GGA-PBE run on monoclinic KSb in P2_1/c, monoclinic finished: volume = 39.8 Å³/atom; vs lab value: volume = 37.39 Å³/atom (diffraction)
GGA-PBE run on TiSi2-type TiGe2, (001) facet, 11.0 Å thick layer finished: surface energy = 1.50 J/m2
vdW-DF-cx run on TiSi in Cmmm, (010) surface, 12.7 Å film (remark: doubtful: it includes the strain energy of another functional's geometry) finished: surface energy = 1.52 J/m2
GGA-PBEsol run on Hf2Zr2TeSe3S4, sheet (remark: doubtful: it includes the strain energy of another functional's geometry) finished: energy of mixing from Hf2Zr2Se3S5 and Hf2Zr2Te5Se3 as such sheets = -0.250 meV/atom
GGA-PBE run on TiS in P63/mmc, (10-10) surface, 5.6 Å film finished: surface energy = 0.88 J/m2
PET-OMAD-S (machine-learned potential) run on trigonal ordered Ta0.5Nb0.5N in P-3m1, trigonal finished: elastic constant C44 = 207.9 GPa
HSEsol run on orthorhombic CuAgS in Cmcm, orthorhombic, neutral S(Ag), 24-atom supercell (remark: doubtful) finished: calculated widest gap near the Fermi level = 0.472 eV, net spin moment of the cell = 0.000 μB, largest spin moment on one atom = 0.000 μB; vs lab value: undoped CuAgS (room-temperature orthorhombic (beta), Cmc21): band gap = 0.9 eV (optical diffuse reflectance)
GGA-PBE run on tetragonal SnCeO4 in I4_1/amd, tetragonal finished: density = 5.769 g/cm³, mean distance to the nearest neighbour = 2.020 Å, lattice constant a = 7.244 Å, lattice constant c = 7.082 Å, mean distance from Sn to its 4 nearest neighbours = 1.971 Å
SevenNet-l3i5 (machine-learned potential) run on cubic ordered ZnTe0.25Se0.75 in P-43m, cubic, P(Te), sublattice concentration 1/4 finished: substitution energy = 0.68 eV
LDA run on TaWMo2S8 in Cm, sheet, 1 layer finished: density of states within about 0.2 eV of the Fermi level = 0.270 states/eV per atom
GGA-PBE run on Mn3Ir in P63/mmc, (10-10) surface, 4.5 Å film (remark: doubtful) finished: mean distance to the nearest neighbour = 2.386 Å, distance between the film's outermost nuclei = 2.826 Å, shortest distance between two atoms = 2.335 Å
HSE06@PBE run on hexagonal BN in P-6m2, hexagonal finished: calculated band gap = 5.62 eV; vs lab value: optical gap = 6.04 eV (deep-UV cryogenic micro-photoluminescence of the exciton)
LDA run on SnGeO4 in P21/c, (001) surface, 7.6 Å film finished: ionization energy = 7.40 eV
GGA-PBE run on 4H-Ge in P63/mmc, (0001) surface, 13.4 Å film, hydrogen-capped finished: ionization energy = 4.40 eV
GGA-PBEsol run on SnSiGe2 in Pm, neutral Li interstitial, 24-atom cell, from the pure elements finished: formation energy = -0.14 eV
r²SCAN run on marcasite-type CuSe2 finished: density of states within about 0.4 eV of the Fermi level = 0.462 states/eV per atom